Calculated properties

Calculations on Mg3BeS4 (No. 166) with DFT (r2SCAN) (remark: without LO-TO splitting) yield a highest Γ-point phonon frequency of 467 cm-1.

Calculations on Ga3Al2N4As (R3m) with DFT (r2SCAN) yield a mass per unit volume of 4.814 g cm⁻³, an average nearest-neighbor distance ⟨d_NN⟩ of 1.963 angstrom, a lattice parameter along the a axis of 3.095 angstrom, a c lattice constant of 49.14 angstrom and an As-site bond length averaged over the 4 nearest neighbours of 2.944 angstrom.

With hybrid DFT (HSE06), we obtain for CrAu2Pd (No. 123) a K_0 of 135 GPa.

With GFN1-xTB (tight binding), we obtain for 3R-MoS2 (No. 160) (+1.5% strain applied along the [11-20] axis) (remark: doubtful: it relaxed to a cell whose proportions differ from the given one's by over 8%) a theoretical minimum vertical band gap of 1.313 eV.

Calculations on CrCo2Ni2 (C2/m) with MEAM (force field) yield a polycrystalline transverse sound velocity of 2.903 km/s and a Debye temperature Θ_D from the average sound velocity of 434.8 K.

Calculations on ordered Sc0.5In0.5N (No. 166) with DFT (PBEsol) yield a theoretical band gap of 1.83 eV.

Calculations on Mg6AlSn (No. 123) with PET-OMat-S (machine-learned potential) yield a G_VRH of 18.50 GPa, a polycrystalline Young's modulus (Hill) of 48.30 GPa, an elastic stiffness constant C11 of 60.94 GPa, an elastic stiffness constant C12 of 30.39 GPa, an elastic stiffness constant C13 of 32.54 GPa and an elastic stiffness constant C33 of 59.51 GPa.

Calculations on LaPd2Sn2 (No. 12) with hybrid DFT (HSE06) yield an average volume per atom of 23.0 Å^3/atom.

Calculations on In2Al3As3P2 (No. 44) (at 8 gigapascals) with DFT (r2SCAN) yield a lattice parameter along the a axis of 3.955 angstrom, a lattice parameter b of 3.955 angstrom, a c lattice constant of 27.98 angstrom, a mass per unit volume of 4.530 g cm⁻³, an average nearest-neighbor distance ⟨d_NN⟩ of 2.397 angstrom and a minimum first-shell coordination distance d_min of P of 2.343 angstrom.

With DFT (r2SCAN), we obtain for Y3Co2Ga (No. 123) ((001) biaxial strain, ε = -2.25%) an average volume per atom of 20.2 Å^3/atom.

Calculations on LaCuAs (No. 194) (in the LaAgAs lattice) with hybrid DFT (HSE06) yield an average DOS within approximately ±0.2 eV of the Fermi level of 0.772 states/eV per atom.

Calculations on Rb2HfBr4I2 (No. 12) (in the Rb2TiBr4I2 lattice) with DFT (r2SCAN) yield a theoretical band gap of 3.09 eV.

Calculations on δ-GaSe (No. 186) (+1% strain applied along the [1-100] axis) with PET-OMat-S+D3(BJ) (machine-learned potential) yield a ΔE vs. the undeformed cell of 0.639 meV per atom and a σ (uniaxial, tension positive) of 0.825 GPa.

Calculations on TaZnNi (No. 194) with PET-OMat-S (machine-learned potential) yield an elastic stiffness constant C44 of 54.88 GPa, a VRH Poisson's ratio of 0.348, a polycrystalline P-wave velocity of 4.630 km/s, a polycrystalline transverse sound velocity of 2.233 km/s and a Debye temperature Θ_D from the average sound velocity of 308.6 K.

Calculations on BaLaRu2Ge2 (P4mm) with DFT (PBEsol) yield an elastic stiffness constant C33 of 34.67 GPa, an elastic stiffness constant C44 of 15.30 GPa, a direction-averaged ω_p of 2.520 eV, an ω_p (basal plane) of 2.369 eV, an intraband plasma energy for polarisation parallel to the c axis of 2.797 eV and a bulk resistivity × MFP, directional mean of 23.04 10⁻¹⁶ Ω m².

With hybrid DFT (HSE06), we obtain for α-V2O5 (No. 59) ((001) biaxial strain, ε = -1%) a theoretical band gap of 3.53 eV. In experiments on unstrained V2O5 (layered bulk V2O5, Pmmn), the optical gap is 2.35 eV (optical measurement from earlier literature).

With LDA (VWN), we obtain for TaTi3C2N2 (No. 187) an average DOS within approximately ±0.2 eV of the Fermi level of 0.392 states/eV per atom.

Calculations on Hg3BiClI2 (No. 6) with LDA+SOC yield an average volume per atom of 34.1 Å^3/atom.

Calculations on NbRu5 (No. 65) (in the NbNi5 lattice) with MACE-MPA-0 (machine-learned potential) yield a lowest Γ-point phonon frequency excluding acoustic modes (imaginary reported as negative) of 180.6 cm-1.

Calculations on NiB (No. 63) with RPA@r²SCAN yield a heat of formation of -0.16 eV/atom. As measured, it has a formation enthalpy of -46.4 kJ/mol (orthorhombic, 298 K).

Calculations on Pd2AgZn (Fm-3m) (at 12 GPa) with DFT (PBEsol) yield a theoretical band gap of 0.00 eV.

Calculations on MgB2SeS3 (Cm) (+2.25% biaxial strain in the (100) plane) with optPBE-vdW yield a ΔE vs. the undeformed cell of 6.095 meV per atom and a ⟨σ_∥⟩ (tension positive) of 2.392 GPa.

Calculations on MnFe2Ni (No. 123) (at 2.5 gigapascals) with DFT (PBEsol) (remark: doubtful; without LO-TO splitting) yield a highest Γ-point phonon frequency of 281 cm-1.

With hybrid DFT (HSE06), we obtain for Zn3S2Te (No. 156) ((0001) biaxial strain, ε = -0.5%) a theoretical band gap of 1.24 eV.

Calculations on In3Al2P4Sb (No. 160) (under biaxial strain of +4.5% in the (0001) plane, other dimensions fixed) with DFT (r2SCAN) (remark: without LO-TO splitting) yield a highest Γ-point phonon frequency of 414 cm-1.

With PET-OMAD-S (machine-learned potential), we obtain for ordered SnTe0.5S1.5 (No. 166) a heat of formation of -0.33 eV/atom.

With Stillinger-Weber (force field), we obtain for Cd2SSe (P-4m2) (+4.5% biaxial strain in the (110) plane) a ΔE vs. the undeformed cell of 31.85 meV per atom and a ⟨σ_∥⟩ (tension positive) of 4.087 GPa.

With PBEsol+DMFT, we obtain for RbNiAsF6 (P3) a theoretical band gap of 7.01 eV.

With DFT (PBEsol), we obtain for YScZr (P3m1) an average volume per atom of 25.1 Å^3/atom.

Calculations on Ag2Cu2TiS4 (I-42m) with HISS yield a Debye temperature Θ_D from the average sound velocity of 267.1 K.

Calculations on Mn2GaGe (No. 107) with r²SCAN+rVV10 yield an average volume per atom of 15.6 Å^3/atom.

With LAK, we obtain for Ti2FeIr2PdAl2 (No. 115) ((001) biaxial strain, ε = -1%) a net spin moment of 0.11 μB/atom.